Simulation summary

PbSc₂ZrO₆ [R32] was studied in HSE06, where its theoretical Eg^dir equals 3.518 eV.
Within r2SCAN+rVV10, CoSc₂O [R3̄m] (-3% uniaxial strain along [0001]) is found to have a DOS within ~0.2 eV of EF of 0.649 states/eV per atom, a Fermi-surface average of vF of 3.286 10⁵ m/s, a strain energy per atom of 7.988 meV per atom and a σ (uniaxial, tension positive) of -6.450 GPa.
BaCuTe2 [P4/nmm] was studied in PET-MAD-S 1.6 (machine-learned potential), where its atomic volume equals 30.8 Å³ per atom.
Within r2SCAN+D3(BJ), MgHg2ZnO4 [Pmm2] (on the lattice of MgCd2ZnO4) is found to have a DOS within ~0.2 eV of EF of 0.121 states/eV per atom.
Within r2SCAN, FePd2Ni [P2/m] is found to have a net magnetic moment μ of 1.14 μB/atom.
In₅CN₄ [I4/m] was studied in PBEsol, where its DOS within ~0.2 eV of EF equals 0.461 states/eV per atom.
Within r2SCANh, CdZn₅Se₄Te₂ [P31m] (on the lattice of MgZn5Se4Te2) is found to have a theoretical Eg^dir of 1.991 eV.
Within rev-vdW-DF2, CGSe [Ibam] is found to have a formation enthalpy of -0.32 eV/atom. In the lab, CuGaSe2 (I-42d) shows a formation enthalpy of -316.6 kJ/mol, or -0.8203 eV/atom.
MgZrHg [P4/nmm] (on the lattice of MgZrZn) was studied in LDA, where its DOS within ~0.2 eV of EF equals 0.506 states/eV per atom.
Within HSE06, V6NiP [Pm-3] is found to have a DOS within ~0.4 eV of EF of 0.524 states/eV per atom, a spin polarization P close to the Fermi level of 3.41 % and a maximum site-projected spin moment of 0.661 μB.
Within LDA, SrZn5 [F-43m] is found to have an atomic volume of 17.3 Å³ per atom. Experiment gives SrZn5 (Pnma) a volume of 19.59 Å³/atom (diffraction).
CaH2S2 [P-3m1] was studied in rVV10, where its C33 equals 26.53 GPa, its C44 equals 10.87 GPa and its Voigt-Reuss-Hill Poisson ratio ν_VRH equals 0.291.